First-principles data

compound & space group & case & measured & functional & remark & result \\
\hline
Pd3Si2 & R-3m & +1.2% biaxial strain in the (0001) plane & - & r²SCAN & without LO-TO splitting & highest Γ-point phonon frequency 377 cm⁻¹ \\
NiAs-type IrSn & P63/mmc & at 1.5 GPa & IrSn (P63/mmc) at ambient pressure: volume = 19.05 Å³/atom (diffraction) & HSE & - & volume 19.1 Å³/atom \\
Fr$_{2}$Tl$_{2}$I$_{3}$Br & Pm & +2% axial strain in the [001] direction & - & HSE & - & calculated lowest direct band-gap energy E$_{dir}$ 3.870 eV \\
ZrPbO$_{4}$ & I4$_{1}$/a & - & - & DFT-LDA & - & electron effective mass 0.38 m_0 \\
Pd5Sn7 & I4mm & - & - & r²SCAN & - & formation energy from the elements -0.38 eV atom⁻¹ \\
HfMnPdRh & F-43m & - & - & DFT-LDA & - & DOS within ~0.2 eV of E$_{F}$ 0.780 states/eV per atom; Fermi-surface average of v$_{F}$ 3.784 10⁵ m/s; spin polarization near the Fermi level -32.42 %; largest local magnetic moment (spin contribution) 3.487 μB \\
Cs$_{2}$Ag$_{2}$ZnHgSe$_{4}$ & C222 & - & - & r2SCAN+D3(BJ)-ATM & - & formation energy from the elements -0.74 eV atom⁻¹ \\
Ti$_{5}$S$_{4}$ & I4/m & - & - & GGA-PBEsol & - & volume 15.9 Å³/atom \\